Computed values

Within DFT-r2SCAN, Rh3SnBi (Pnma, #62) is found to have a volume of 18.1 Å³ per atom.
Within DFT-r2SCAN, Cs2Ir2PtGe3 (Cmcm, #63) is found to have a volume of 26.4 Å³ per atom.
PtGeSbS4Cl3 (P-1) was studied in r²SCAN+rVV10, where its volume equals 24.2 Å³ per atom.
Ba2La3Pt3 (P63/mcm, #193) was studied in r²SCAN+rVV10, where its volume equals 29.4 Å³ per atom.
BaSi2 (P6/mmm) was studied in r²SCAN+rVV10, where its volume equals 24.9 Å³ per atom. Experiment gives it a volume of 26.87 Å³/atom (diffraction).
MgMoB4 (Cmcm) was studied in DFT-r2SCAN, where its volume equals 8.8 Å³ per atom.
Within DFT-r2SCAN, YSnI5 (C2/m) is found to have a volume of 45.4 Å³ per atom.
Within DFT-r2SCAN, Fe4Ni5P4 (I4/m, #87) is found to have a volume of 12.5 Å³ per atom.
Within r²SCAN+rVV10, PtInSn (F-43m, #216) is found to have a volume of 21.9 Å³ per atom.
Within r²SCANh, Ag16InB15O32 (P1, #1) is found to have a volume of 13.9 Å³ per atom.
Zn3GaS4Br (I-4, #82) was studied in r²SCAN+rVV10, where its volume equals 21.3 Å³ per atom.
Within DFT-r2SCAN, Rb7Bi4Hf3TaO18 (Pm, #6) is found to have a volume of 18.4 Å³ per atom.
Si3C3H4 (Imm2, #44) was studied in DFT-r2SCAN, where its volume equals 10.9 Å³ per atom.
Sm5Pt2Pb (I4/mcm) was studied in DFT-r2SCAN, where its volume equals 27.5 Å³ per atom.
Within DFT-PBEsol, La2Zr4Ti2N9 (C2/m) is found to have a volume of 13.1 Å³ per atom.
Within DFT-r2SCAN, FeAs3 (Im-3) is found to have a volume of 17.9 Å³ per atom.